First-principles data

| formula | symmetry | functional | formation energy [eV/atom] | measured |
|---|---|---|---|---|
| MgY3LiAs4 | R3m, #160 | r2SCAN+rVV10 | -1.49 | - |
| CaScGaO4 | Pnma | HSE | -2.90 | - |
| MoMg3N4 | I-42m, #121 | HSE | -0.80 | - |
| ordered Ga0.2Al0.8P | Cmc21, #36 | r2SCAN+rVV10 | -0.68 | - |
| NbBaO2N | P4mm, #99 | HSE | -2.34 | - |
| PtIrBa4 | R-3m, #166 | r²SCAN | -0.44 | - |
| BiTlK2 | Fm-3m, #225 | r2SCAN+rVV10 | -0.33 | - |
| SnIn3Cu2 | Pn-3m, #224 | r²SCAN | -0.05 | - |
| Au5Si3 | P2/m, #10 | r²SCAN | 0.11 | - |
| HgAl2SnAs4 | I-42m | HSE | -0.32 | - |
| NbMg3N3F | Pm-3m, #221 | r²SCAN | -1.59 | - |
| Ta4Ba3O12 | Im-3m, #229 | r²SCAN | -3.21 | - |
| Rh2Y | Fd-3m, #227 | r²SCAN | -0.78 | formation enthalpy -196.2 kJ/mol (powder, direct synthesis calorimetry at 1473 K) |
| MoRb3O4 | P21/c, #14 | r2SCAN+U | -1.95 | - |
| Cs2SiTe3 | C2/m | r2SCAN+rVV10 | -0.84 | - |
| Nb2Ta6O13F11 | C2/m, #12 | GGA-PBEsol | -3.00 | - |
| Ca5Sn2Ge2Te3 | P4/mmm | r²SCAN | -1.10 | - |
| zircon-type bismuth vanadium tetraoxide | - | r2SCAN+U | -2.04 | - |
| millerite (nickel sulphide) | - | r²SCAN | -0.45 | formation enthalpy -82 kJ/mol, or -0.425 eV/atom (millerite, 298.15 K) |
| ordered Ba0.5Ca0.5SnTeO6 | P-3, #147 | r²SCAN | -1.97 | - |
| ordered CuGa0.5Al0.5Se2 | I-4, #82 | r²SCAN | -0.67 | - |
| In5As3S3 | Pmm2, #25 | r2SCAN+rVV10 | -0.49 | - |
| InRh4Sc3 | Im-3m, #229 | r²SCAN | -1.01 | - |
| Al5Zr2Si | P21/m, #11 | r²SCAN | -0.51 | - |